Within r2SCAN, MnCoNi₂Al₂ (P4/mmm) is found to have a magnetic moment per atom of 0.94 μB/atom. Mn₄CoGe (Cmmm) was studied in r2SCAN, where its magnetic moment per atom equals 0.00 μB/atom. CuSi₂ (Fm3̄m) was studied in r2SCAN, where its magnetic moment per atom equals 0.00 μB/atom. Within r2SCAN, magnesium chromate(VI) (Cmcm) is found to have a magnetic moment per atom of 0.00 μB/atom. Co2Ni4B (P21/c) was studied in r2SCAN (remark: the magnetic order is undecided), where its magnetic moment per atom equals 0.66 μB/atom. Mn₂AlSn₃Si₃ (Cmcm) was studied in r2SCAN, where its magnetic moment per atom equals 0.00 μB/atom. Within r2SCAN, Ag₂GaBO₄ (P1) is found to have a magnetic moment per atom of 0.00 μB/atom. Ni2MoS5 (P3m1) was studied in r2SCAN+rVV10, where its magnetic moment per atom equals 0.02 μB/atom. Within r2SCAN, HfZr₄C₄ (Cm) is found to have a magnetic moment per atom of 0.00 μB/atom. Within r2SCAN+rVV10, Au₅BO₄ (P2/c) is found to have a magnetic moment per atom of 0.00 μB/atom. Within r2SCAN, SnSi6 (P63/mmc) is found to have a magnetic moment per atom of 0.00 μB/atom. famatinite Cu₃SbS₄ was studied in r2SCAN+rVV10, where its magnetic moment per atom equals 0.00 μB/atom. LiCuS (P6₃/mmc) was studied in r2SCAN, where its magnetic moment per atom equals 0.00 μB/atom. CoPd₅Sb₃ (Amm2) was studied in r2SCAN, where its magnetic moment per atom equals 0.00 μB/atom. Within r2SCAN, FeCoAl3 (P4mm) is found to have a magnetic moment per atom of 0.01 μB/atom. cubic perovskite SrFeO3 (Pm-3m) was studied in r2SCAN, where its magnetic moment per atom equals 0.79 μB/atom. Experimentally, it has a saturation moment per atom of 0.7 μB (in a saturating field, 4 K, pulsed-field magnetization along [111]). Within r2SCAN, FeCo₂Pd₃ (Cmmm) is found to have a magnetic moment per atom of 1.38 μB/atom. RuB₃ (I4/mmm) was studied in r2SCAN, where its magnetic moment per atom equals 0.00 μB/atom. Within r2SCAN+rVV10, TaPd2Se4 (Pnnm) is found to have a magnetic moment per atom of 0.00 μB/atom. Cu₂InGaSe₄ (I4̄) was studied in r2SCAN, where its magnetic moment per atom equals 0.00 μB/atom. Within r2SCAN+U+rVV10, AgFeO(SeO₃) (P1̄) is found to have a magnetic moment per atom of 0.00 μB/atom. MgReN3 (Cc) was studied in r2SCAN, where its magnetic moment per atom equals 0.00 μB/atom. FeCrO₃ (C2/m) was studied in r2SCAN+U, where its magnetic moment per atom equals 0.00 μB/atom. Ca₃Fe₂Cu₂As₄ (Pm) was studied in r2SCAN, where its magnetic moment per atom equals 0.00 μB/atom. LaFeSiH (P4/mmm) was studied in r2SCAN, where its magnetic moment per atom equals 0.00 μB/atom. Within r2SCAN+rVV10, AlZr₃N₅ (P2₁/c) is found to have a magnetic moment per atom of 0.00 μB/atom. Within r2SCAN, TiGa3Si2 (Pmma) is found to have a magnetic moment per atom of 0.00 μB/atom. Within r2SCAN, CuCoSe2 (P-42m) is found to have a magnetic moment per atom of 0.00 μB/atom. Within r2SCAN+rVV10, Ni₂InSb₃ (P2₁) is found to have a magnetic moment per atom of 0.00 μB/atom. Within r2SCAN+U+rVV10, CrC₃O₆ (R3̄) is found to have a magnetic moment per atom of 0.00 μB/atom. Within r2SCAN, Ti₄GaB₇ (Cmcm) is found to have a magnetic moment per atom of 0.00 μB/atom. Within r2SCAN, MoCoPt₂ (Pmmn) is found to have a magnetic moment per atom of 0.00 μB/atom.